First-principles data

3R-copper aluminum oxide, point defect Ag(Al), 1 in 16 by vdW-DF2 -> calculated largest energy gap near the Fermi level 1.688 eV, calculated E_LUMO − E_HOMO 0.341 eV
Ba2BiO6Sc (Fm-3m), point defect Sb(Bi), 1 in 4 by HSE06 -> calculated largest energy gap near the Fermi level 3.628 eV, calculated E_LUMO − E_HOMO 3.628 eV
CdSeTeZn (I212121), point defect Hg(Zn), 1 in 8 by HSE06 -> calculated largest energy gap near the Fermi level 1.392 eV, calculated E_LUMO − E_HOMO 1.392 eV
zinc telluride (R-3m), neutral point defect V(Te), 28-atom cell by HSE06+D3(BJ) -> calculated largest energy gap near the Fermi level 1.649 eV, calculated E_LUMO − E_HOMO 1.649 eV [observed: undoped ZnTe (F-43m): band gap 2.26 eV]
Pb4SSe3 (Pmm2) by HISS+SOC -> calculated largest energy gap near the Fermi level 0.215 eV, calculated E_LUMO − E_HOMO 0.215 eV
Br6Cs2V (Fm-3m), point defect Sb(V), 1 in 4 by WC -> calculated largest energy gap near the Fermi level 0.800 eV, calculated E_LUMO − E_HOMO 0.000 eV
CdSeTe5Zn5 (Cm), neutral point defect V(Te) (site 2 of 5), 36-atom cell by HSE06 (remark: doubtful: the step to a band edge, which was taken from another method's bands, may not hold here) -> calculated largest energy gap near the Fermi level 1.992 eV, calculated E_LUMO − E_HOMO 1.992 eV
SSeW (Pnnm), neutral point defect Se(W), 24-atom cell by DD-RSH-CAM -> calculated largest energy gap near the Fermi level 0.519 eV [observed: SSeW (P3m1): optical gap 1.89 eV (film, 1 layer, 4 K, reflectance contrast and photoluminescence)]